Calculated properties

Q: What does GGA-PBEsol give for AgPbAsO4 in P-1 (remark: without LO-TO splitting)?
A: The top optical phonon is 776 cm⁻¹.

Q: What does MACE-MPA-0+D3(BJ) (machine-learned potential) give for CdHgZn2Te4 in P-42m, tetragonal?
A: The elastic constant C44 is 21.13 GPa, the highest zone-centre vibration of the computed cell is 168.8 cm⁻¹, the Poisson's ratio (Hill average) is 0.354, the longitudinal speed of sound in a polycrystal is 3.242 km/s, the transverse speed of sound in a polycrystal is 1.540 km/s and the elastic Debye temperature is 162.8 K.

Q: What does LDA give for MgBe2ZnS4 in P-42m, tetragonal?
A: The lowest optical phonon at the zone centre (negative if imaginary) is 114.5 cm⁻¹.

Task: estimate the LDA result for VTaGe4 in P-1, triclinic.
Answer: calculated band gap 0.00 eV

Q: What does r²SCAN give for In2Al2PAs3 in R3m, rhombohedral?
A: The volume is 24.9 Å³ per atom.

Q: What does r²SCAN give for CaMg2AsP in P3m1, trigonal (superlattice period 3 + 3)?
A: The mean lattice thermal conductivity at 300 K is 5.157 W/(m K), the lattice thermal conductivity across the c axis at 300 K is 6.129 W/(m K), the lattice thermal conductivity along the c axis at 300 K is 3.214 W/(m K) and the mean lattice thermal conductivity at 300 K with a single isotope of each element is 5.231 W/(m K).

Q: What does r²SCAN give for MgLa2SiO6 in C2/m, monoclinic?
A: The static permittivity is 24.5.

Task: estimate the PET-OMat-S+D3(BJ) (machine-learned potential) result for BeHg4Se5 in I-4, tetragonal.
Answer: lowest optical phonon at the zone centre (negative if imaginary) 23.66 cm⁻¹, mean lattice thermal conductivity at 300 K 0.439 W/(m K), lattice thermal conductivity across the c axis at 300 K 0.413 W/(m K), lattice thermal conductivity along the c axis at 300 K 0.492 W/(m K) and mean lattice thermal conductivity at 300 K with a single isotope of each element 0.440 W/(m K)

Task: estimate the TASK result for Ag2GaAlO4 in P-3m1, trigonal.
Answer: mean electron mass 0.46 electron masses

Q: What does WC give for BaAuSnGe2 in I4mm?
A: The energy of formation is -0.53 eV per atom.

Task: estimate the optB88-vdW result for Hf2Zr2CN3 in P3m1, trigonal.
Answer: density of states within about 0.2 eV of the Fermi level 0.265 states/eV per atom

Q: What does HSE06 give for L12 FeCu3 (remark: not the ground state)?
A: The lowest optical phonon at the zone centre (negative if imaginary) is 148.1 cm⁻¹.

Q: What does r²SCAN give for SrScZn2Ga2 in P-3m1, trigonal?
A: The volume is 20.9 Å³ per atom.

Task: estimate the MACE-MPA-0 (machine-learned potential) result for BaAu2AgZn2 in P-3m1.
Answer: shear modulus (Hill average) 20.10 GPa, Young's modulus (Hill average) 53.07 GPa, elastic constant C11 93.28 GPa, elastic constant C12 49.56 GPa, elastic constant C13 31.36 GPa and elastic constant C33 55.53 GPa

Task: estimate the GGA-PBEsol result for cubic perovskite cesium cadmium trichloride.
Answer: lowest optical phonon at the zone centre (negative if imaginary) 45.89 cm⁻¹

Q: What does r²SCAN give for LiThNSe in R-3m?
A: The energy of formation is -1.91 eV per atom.

Task: estimate the GGA-PBEsol result for MgLaScIn in F-43m, cubic.
Answer: energy of formation -0.31 eV per atom

Task: estimate the optB86b-vdW result for In2Se in Cmcm (remark: doubtful: it includes the strain energy of another functional's geometry).
Answer: energy of formation -0.31 eV per atom

Task: estimate the HSE06 result for CdGeN2 (cadmium germanium nitride) in I-42d, tetragonal.
Answer: calculated band gap 2.06 eV

Q: What does HSE06 give for Hg2SnSiAs4 in I-42m?
A: The calculated band gap is 0.00 eV.

Q: What does PET-MAD-S 1.6 (machine-learned potential) give for HgZn3SeTe3 in Amm2, orthorhombic?
A: The lowest optical phonon at the zone centre (negative if imaginary) is 21.59 cm⁻¹, the mean lattice thermal conductivity at 300 K is 1.849 W/(m K) and the mean lattice thermal conductivity at 300 K with a single isotope of each element is 1.880 W/(m K).

Q: What does SCAN+rVV10 give for Sr2Au3Ge in R-3m, rhombohedral?
A: The density of states within about 0.2 eV of the Fermi level is 0.353 states/eV per atom.

Q: What does rVV10 give for Ge2SeTe in R3m?
A: The volume is 28.4 Å³ per atom.

Q: What does r²SCAN give for zinc-blende HgSe in F-43m (-1.5% uniaxial strain along [111])?
A: The lattice constant a is 6.173 Å, the density is 7.897 g/cm³, the mean distance to the nearest neighbour is 2.673 Å, the shortest distance from Hg to its first shell of neighbours is 2.673 Å, the longest distance from Hg to its first shell of neighbours is 2.673 Å and the mean transverse strain is 0.479 %.
When unstrained HgSe (F-43m) is measured, a = 6.08 Å. When unstrained HgSe (sphalerite, F-43m) is measured, the density is 8.25 g/cm³.